Experiment gives CdS (F-43m) a volume of 24.81 Å³/atom (diffraction). Within PBE+D4, rock-salt CdS [Fm-3m] (started as rocksalt) is found to have a volume of 20.0 Å³ per atom.

Experimentally, TaC (Fm-3m) has a volume of 11.04 Å³/atom (diffraction). Within PBEsol, rhombohedral TaC [R3m] is found to have a volume of 13.7 Å³ per atom.

Within LDA, orthorhombic FeVRbO6 [Imma] is found to have a volume of 12.4 Å³ per atom.

trigonal NbSiC2 [P3m1] ((0001)-plane biaxial strain: -1%) was studied in PET-OMAD-S (machine-learned potential), where its volume equals 12.0 Å³ per atom.

Within PBEsol, monoclinic CoFeB [Cm] (uniaxial strain ε = -1.6% along [010]) is found to have a volume of 8.5 Å³ per atom.

Within PBEsol, tetragonal MgCd2N2 [I4/mmm] is found to have a volume of 15.0 Å³ per atom.

orthorhombic Sn2La3Ca3 [Pmmm] was studied in PBEsol, where its volume equals 30.6 Å³ per atom.

Nb2Cd3Bi4 [P-43m] was studied in r2SCAN, where its volume equals 31.4 Å³ per atom.